DFT results

At the GGA-PBEsol level, ZrSnO4 in P2/c, monoclinic shows a magnetic moment per atom of 0.00 μB/atom.
At the r²SCAN+rVV10 level, Na2Zn5S6 in P-4m2, tetragonal shows a largest {hkl} Wulff area fraction of 44 %, a degree of flatness of the equilibrium particle shape of 1.77, an elongation of the Wulff shape of 1 and an energy of formation of a 5 nm nanocrystal of -0.927 eV atom⁻¹.
According to r²SCAN+U, AgVO4 in P-1, triclinic has a G of 51 GPa and an elastic modulus of 132 GPa.
According to r²SCAN+U, at 300 K with vibrations, AlWO4 in P21/c has a mean atomic volume at T = 300 K including lattice vibrations from r2SCAN with a Hubbard U correction of 9.98 Å³/atom. In the lab, AlWO4 (C2/m) shows a volume of 9.78 Å³/atom (diffraction).
According to r²SCAN, ScCoSi in P-62m, hexagonal has a G of 78 GPa and an elastic modulus of 194 GPa.
At the GGA-PBEsol level, the (010) surface of Nd2NiSn in Cmcm (no spin) shows a surface energy σ of 0.96 J m⁻².
At the r²SCAN level, Be2In3Al2Si2N9 in P1 (no spin) shows a calculated energy band gap of 2.64 eV.
According to DD-r²SCANH, CaB5O7F3 in Cmc2_1, orthorhombic has a DD-r²SCANH Eg(min. direct) − Eg(fundamental) of 0.00 eV.
According to HSE06+D3, BaSrCuScO3Se in P4/nmm, tetragonal has a calculated min. direct gap of 2.95 eV and a density ρ of 5.91 g/cm³.
According to HSE, BSb in P63mc has a calculated min. direct gap of 1.97 eV and a calculated electronic band gap Eg with SOC included of 1.24 eV.
According to r²SCAN, NdRuSi2 in P2_1/m, monoclinic (remark: 4f moments left out) has a magnetic moment per atom of 0.00 μB/atom.
At the r²SCAN level, Si37C35 in P3m1, trigonal shows a bulk elastic modulus of 220 GPa.
According to r²SCAN, the (112) face of TiAl2Ge in I4/mmm, tetragonal has a surface energy σ of 0.90 J m⁻².
At the MS2 level, Ba4Nb2O9 in P321, trigonal shows a magnetic moment per atom of 0.00 μB/atom.
At the r²SCAN+rVV10 level, CaBeSi2S6 in I4/mcm, tetragonal shows a ΔEf of -1.18 eV atom⁻¹.
According to HSE, BaCa4Cu2N4 in P4/ncc has a calculated min. direct gap of 1.26 eV, a calculated electronic band gap Eg with SOC included of 1.20 eV, a density ρ of 3.78 g/cm³ and an energy relative to competing phases of -15 meV per atom.
At the r²SCAN, with faces that a learned potential relaxed and DFT didn't level, Li10Ba2Cu19 in P-6m2, hexagonal shows an E_f (5 nm NP, from slabs relaxed by MLIP, not DFT) of 0.090 eV atom⁻¹.
According to r²SCAN+rVV10, Li2BaSrGa2N4 in P2_1/c, monoclinic has a bulk elastic modulus of 93 GPa.
According to r²SCAN, Cd30SnSe21S11 in Cm has a density ρ of 5.24 g/cm³, an energy relative to competing phases of 23 meV per atom and a cohesive energy of 2.66 eV atom⁻¹.
At the r²SCAN level, the (110) face of PtTiCl6 in Fdd2, orthorhombic (remark: on (110), next to Pt) shows a r2SCAN dissociative adsorption energy of H2 (adjacent fragments) of -0.62 eV.
According to HSE, HgSO4 in Pmn2_1, orthorhombic has a volume of 13.2 Å³/atom. Experiment gives it a volume of 12.65 Å³/atom (diffraction).
At the r²SCAN+rVV10 level, PdHg2 in Cmmm, orthorhombic shows a magnetic moment per atom of 0.00 μB/atom.
According to GGA-PBEsol, the (111) face of KPtGa6 in P4/mmm, tetragonal has a work function φ of 3.20 eV.
At the r²SCAN+rVV10 level, the (01-2) face of CNS2F5 in P-1, triclinic shows a surface energy σ of 0.11 J m⁻².